First-principles data

epsilon-Fe₂N [P3̄1m]
functional: r²SCAN
compression modulus: 171 GPa
measured: Fe2N (ζ, Pbcn): bulk modulus = 162 GPa

tetragonal Ag₂CaBa₂ [P4/mbm]
functional: r²SCAN
compression modulus: 23 GPa

Ca3Mg2Ni7 [R-3m]
functional: r²SCAN
compression modulus: 88 GPa

ErRhSi [Pnma]
functional: r²SCAN
compression modulus: 140 GPa

AlB2-type Ga₂Ba
functional: r²SCAN
compression modulus: 41 GPa

Mn4P6N12S [I-43m]
functional: r²SCAN
compression modulus: 153 GPa

tetragonal Nb₂Ba₃O₇ [I4/mmm]
functional: r²SCAN
compression modulus: 142 GPa

tetragonal P₄O₆S₄ [I4̄c2]
functional: r²SCAN+rVV10
compression modulus: 10 GPa

orthorhombic Ta₂MgO₆ [Pmn2₁]
functional: r²SCAN
compression modulus: 145 GPa
measured: Ta2MgO6 (P42/mnm): bulk modulus = 205.8 GPa (powder, high-pressure synchrotron X-ray diffraction)

Y3Zn4Al2 [C2/m]
functional: r²SCAN
compression modulus: 76 GPa

SrIn5Al [P4/mmm]
functional: r²SCAN
compression modulus: 42 GPa

tetragonal Rh₂MnV [P4/mmm]
functional: r²SCAN
compression modulus: 177 GPa

cubic MnMoWV [F4̄3m]
functional: r²SCAN
compression modulus: 173 GPa

hexagonal PtIrMg₄Si₂ [P6̄m2]
functional: r²SCAN
compression modulus: 113 GPa

tetragonal ZnNd₂BaO₅ [I4/mcm]
functional: r²SCAN
compression modulus: 129 GPa

orthorhombic Ba2SiO4 [Pnma]
functional: r²SCAN
compression modulus: 80 GPa